Computed values

Crystal & Space group & Case & Theory & Remark & Result & expt. \\
\hline
elpasolite dipotassium sodium hexafluoroaluminate & - & - & r2SCAN & - & formation enthalpy -3.47 eV atom⁻¹ & - \\
titanium nitride(110) slab & - & 10.5 Å thick film & PBEsol & - & E_vac − EF 2.92 eV & TiN (Fm-3m): work function 4.6 eV \\
antimony trisulfide & P-3m1, no. 164 & nanosheet, N = 2 layers & PBE+D3(BJ) & - & CBM depth below vacuum 5.10 eV & - \\
CsGaSe3 & P21/c, no. 14 & - & PBEsol & - & a-axis lattice constant 7.597 Å; b-axis length 12.79 Å; c 6.734 Å; crystallographic density Dx 4.627 g/cm^3; average nearest-neighbour interatomic distance 2.630 Å; β angle of the conventional unit cell 105.4 ° & a = 7.727, b = 13.014, c = 6.705 Å (X-ray diffraction, on the paper's own axes) \\
KYAl8 & C2/m & (010) surface, 8.6 Å film & LDA & - & E_vac − EF 4.00 eV & - \\
ZrCuSiAs & P4/nmm, no. 129 & substitutional Hf impurity at the Zr site, substitution level 1/8 & PBE & - & substitution energy 0.36 eV & - \\
YInAl2O6 & R32, no. 155 & - & PBEsol & - & reciprocal of the direction-averaged inverse hole effective mass 0.743 m_0; ω_max(Γ) of the simulation cell 741.9 cm⁻¹ & - \\
SrCu2O3 & Cmmm, no. 65 & neutral O vacancy (6-fold site), supercell of 36 atoms & r2SCAN & - & DOS within ~0.4 eV of EF 0.321 states/eV per atom & - \\
FeNiB & - & (010) slab, ~8 Å thick ({100} of the parent tetragonal lattice) & r2SCAN & - & DOS within ~0.2 eV of EF 0.487 states/eV per atom; spin polarization P close to the Fermi level -54.02 %; max. atomic spin moment ms 2.756 μB & - \\
SnGe3Se2Te2 & R3m, no. 160 & neutral Ge antisite on the Te site (3-fold site), 32-atom supercell, referenced to the pure elements & MACE-MPA-0 (machine-learned potential) & doubtful: it includes the strain energy of another functional's geometry & formation energy E_f 1.06 eV & - \\
PbCdSTe & R3m & (11-20) surface, 6.4 Å film & PET-MAD-S 1.6 (machine-learned potential) & - & surface formation energy 0.21 J/m^2 & - \\
Pb2SnTiO6(100) slab & I4/m, no. 87 & 5.7 Å thick film & PBEsol & - & CBM depth below vacuum 2.18 eV & - \\
C & R-3m & sheet, 3 layers & LDA & - & energy of cleavage 0.09 J/m^2 & - \\
orthorhombic silicon disulfide & - & substitutional Al impurity at the Si site, substitution level 1/16 & PET-OMat-S+D3(BJ) (machine-learned potential) & - & substitution energy -0.17 eV & - \\
Sb2AsS2 & C2/m & - & PBEsol & - & DOS within ~0.4 eV of EF 0.053 states/eV per atom & - \\
W2HfSnS8 & C2/m & - & r2SCAN & doubtful: the cell and its end members may not have kept one structure & WSnS4–WHfS4 mixing energy (Imma endmembers as reference) -6.763 meV atom⁻¹ & - \\